Experiment gives Co2V2O7 (P21/c) a volume of 11.71 Å³/atom (diffraction). GGA-PBEsol gives Co2V2O7 in C2/c, monoclinic a V/N of 12.8 Å^3/atom.
MS2 predicts that YAu4Ag2 in I4/mmm, tetragonal has a V/N of 18.8 Å^3/atom.
GGA-PBEsol gives PtNi3Ge2Si2 in Pm, monoclinic a V/N of 13.3 Å^3/atom.
PET-OMAD-S (machine-learned potential) gives YZn2Al in Cmcm a V/N of 18.1 Å^3/atom.
GFN1-xTB (tight binding) gives NbW3S3Se5 in P3m1, trigonal (1 GPa) a V/N of 17.5 Å^3/atom.
PET-OMat-S (machine-learned potential) gives Cu2AuIn in P4/mmm, tetragonal a V/N of 15.8 Å^3/atom.
PBEsol+U gives delafossite PdCoO2 in R-3m (-2% uniaxial strain along [0001]) a V/N of 10.0 Å^3/atom.
PET-OMat-S (machine-learned potential) gives La2Li3AlGa4 in P-4m2, tetragonal a V/N of 20.4 Å^3/atom.
WC predicts that ScInPo2 in P-3m1, trigonal has a V/N of 32.4 Å^3/atom.
MACE-MPA-0 (machine-learned potential) predicts that CrAuPd6 in P4/mmm, tetragonal (remark: not the ground state) has a V/N of 15.6 Å^3/atom.
GGA-PBEsol gives Rb3CoH6 in Fm-3m, cubic ((111) plane strained biaxially by +2.4%) a V/N of 15.4 Å^3/atom.
LDA gives Ir3Co in I4/mmm, tetragonal (remark: doubtful) a V/N of 12.9 Å^3/atom.
PET-OMAD-S (machine-learned potential) gives Zn2CdHg2Se2Te3 in P1, triclinic (Cm ordering, 54% unlike pairs) a V/N of 29.4 Å^3/atom.
r²SCAN gives BaMg2P2O8 in P-3, trigonal ((0001) plane strained biaxially by -1%) a V/N of 15.1 Å^3/atom.
PET-OMat-S (machine-learned potential) predicts that Fe2SiGe in P21, monoclinic has a V/N of 11.8 Å^3/atom.
GGA-PBEsol predicts that CaPtSn in P213, cubic has a V/N of 25.5 Å^3/atom.
GGA-PBEsol predicts that Cs2RbSbF6 in I4/m, tetragonal has a V/N of 22.2 Å^3/atom.
HSE gives LiFeHfSnO6 in R3, rhombohedral (remark: not the ground state) a V/N of 11.2 Å^3/atom.
BEEF-vdW gives In7PAs4Sb2 in R3m a V/N of 31.7 Å^3/atom.
In experiments on SeO3 (P-421c) at ambient pressure, the volume is 15.32 Å³/atom (diffraction). SevenNet-l3i5+D3(BJ) (machine-learned potential) gives SeO3 in P-421c, tetragonal (4 GPa) a V/N of 12.9 Å^3/atom.
MACE-MPA-0 (machine-learned potential) gives CdHgS2 in P4/mmm, tetragonal a V/N of 21.5 Å^3/atom.
GGA-PBEsol predicts that Ti5N4 in I4/m, tetragonal has a V/N of 10.3 Å^3/atom.
r2SCAN+rVV10 predicts that CuAg4 in Immm, orthorhombic has a V/N of 15.9 Å^3/atom.
r²SCAN predicts that Cu2AuGaSe4 in I-42m, tetragonal ((100) plane strained biaxially by -2%) has a V/N of 22.0 Å^3/atom.
vdW-DF2 gives CdAg3 in P63/mmc, hexagonal a V/N of 21.0 Å^3/atom.
HSE gives CsCuZnSe2 in Cmme, orthorhombic a V/N of 28.5 Å^3/atom.
r²SCAN predicts that Ba4SiGe3 in Cm, monoclinic has a V/N of 32.7 Å^3/atom.
MACE-MPA-0 (machine-learned potential) gives Ir3Ni in R-3m a V/N of 13.7 Å^3/atom.
As measured, C18H8N4O2 (C2/m) at ambient pressure has a volume of 10.04 Å³/atom (296 K, diffraction). r2SCAN+D3(BJ) gives C18H8N4O2 in C2/m, monoclinic (1 GPa) a V/N of 9.1 Å^3/atom.
r2SCAN+D3(BJ) gives C8H6N2O2Se4 in P-1, triclinic (1.5 GPa) a V/N of 11.9 Å^3/atom.
GGA-PBEsol predicts that Rb2PbTe2 in Ibam, orthorhombic ((001) plane strained biaxially by -0.75%) has a V/N of 45.0 Å^3/atom.
In experiments on YSb (Fm-3m), the volume is 29.28 Å³/atom (diffraction). PET-OMat-S (machine-learned potential) predicts that CsCl-type YSb in Pm-3m, cubic has a V/N of 27.5 Å^3/atom.